1. rubidium yttrium telluride RbYTe$_2$ (space group P6$_3$/mmc): an optimally tuned hybrid with spin-orbit coupling computed VBM–CBM gap 2.38 eV
2. Mn$_5$Fe$_2$ intermetallic (space group C2/c), (010) surface plane: the study of adsorption in BEEF-vdW (on RPBE's structures) BEEF-vdW ensemble uncertainty in the O adsorption energy 0.25 eV
3. MgCd4Te5 (space group I-4m2): HSE06 with spin-orbit coupling where it matters, at 300 K valence-band DOS effective mass m$_d$* from HSE06 0.73 m_0
4. NaGe$_{26}$Te$_{27}$ (space group Fm$\bar{3}$m): HSEsol average volume per atom 25.8 A^3/atom
5. W7Mo (space group R-3m), (01-12) surface, slab: large: the study of adsorption in BEEF-vdW (on RPBE's structures) BEEF-vdW ensemble spread in ΔE$_{ads}$(H$_2$O) 0.17 eV, BEEF-vdW ensemble spread in ΔE$_{ads}$(NH$_3$) 0.17 eV, σ$_{BEEF}$-vdW(ΔE$_{ads}$(H$_2$O) − ΔE$_{ads}$(NH$_3$)) 0.04 eV
6. bixbyite In2O3 (space group Ia-3), Fe on In's site: r2SCAN, against HSE06's band edges donor ionization energy ΔE$_D$ from the conduction band edge 1.29 eV, ionisation energy of the defect's deepest level with respect to the closer band edge 1.29 eV, defect-related photoluminescence (PL) peak energy 0.62 eV, classical carrier capture barrier ΔE$_b$ 0.14 eV
7. La2Ru12P7 (space group P-6): r2SCAN computed VBM–CBM gap 0.00 eV
8. Ga2Te5 (space group I4/m): G0W0 with spin-orbit coupling computed VBM–CBM gap 1.57 eV [experimental value: Ga2Te5 (I4/m): smallest direct gap 1.36 eV (film, optical absorption corrected for scattering)]